Calculated properties

Calculations on GaSrN (space group No. 129) with r2SCAN, from the optical spectrum yield a conduction-electron plasma energy of 3.42 eV.
With isotropic Eliashberg theory in r2SCAN, we obtain for Be4Cu (space group No. 164) a r2SCAN-based critical temperature within the isotropic Migdal–Eliashberg formalism of 0.3 K.
Calculations on K2S3 (space group Cmc21) with r2SCAN yield a mass density of 2.13 g cm⁻³, an energy relative to the most stable decomposition products of -23 meV/atom and an E_coh per atom of 3.06 eV atom⁻¹. When it is measured, the density is 2.1 g/cm³.
Calculations on MnK2Cl6 (space group No. 225) with r2SCAN+rVV10 yield a mean atomic volume of 24.3 A^3/atom. When it is measured, the volume is 24.92 Å³/atom (diffraction).
Calculations on RhRb2H7 (space group No. 42) with r2SCAN yield a mass density of 2.83 g cm⁻³, an energy relative to the most stable decomposition products of 5 meV/atom and an E_coh per atom of 2.63 eV atom⁻¹.
Calculations on 2H-SnS2 (space group P-3m1) (temperature: 600, doping: 20) with r2SCAN yield an n-type conductivity mass at 600 K and a doping level of 10²⁰ cm⁻³ of 0.57 m_0, a Fermi surface complexity factor at 600 K for an electron concentration of 10²⁰ cm⁻³ of 6.7, a maximum n-type power factor along the best axis at 600 K (τ = 10 fs) of 80.8 μW/(cm K²), a p-type conductivity mass at 600 K and a doping level of 10²⁰ cm⁻³ of 1.72 m_0, a p-type Fermi surface complexity factor N_v*K* at 10²⁰ cm⁻³ and 600 K of 7.9 and a p-type PF_max (best axis, 600 K, τ = 10 fs) of 100.6 μW/(cm K²).
Calculations on Ti2WC2N (space group P-3m1) with r2SCAN yield a magnetic moment of 0.00 μB per atom.
Calculations on PbTh3C (space group No. 221) with PBEsol yield a magnetic moment of 0.00 μB per atom.
With r2SCAN, from the Fermi surface, we obtain for AlMnPt2 (space group No. 225) a direction-averaged plasma frequency of 5.19 eV.
Calculations on Ga3MgBa (space group No. 119) with r2SCAN yield a solar absorptance of a flat surface of 43 %, a plasmonic quality factor −ε_1/ε_2 at 250 nm of 1.03, a reflectivity R(λ = 250 nm) of 61 %, a T_vis (daylight, 10 nm thick film) of 19 %, a reflectance difference between polarizations at 250 nm of 5 points and a ratio of the second-largest to the largest principal plasma energy of 1.
With PBE, we obtain for CoTa2Si2 (space group No. 127) a mass density of 11.08 g cm⁻³, an energy relative to the most stable decomposition products of 176 meV/atom, an E_coh per atom of 6.56 eV atom⁻¹ and an electronic DOS g(E_F) of 0.92 per eV per atom.
Calculations on TlBiSCl2 (space group Pnma) with r2SCAN+rVV10 yield a mean atomic volume of 28.0 A^3/atom.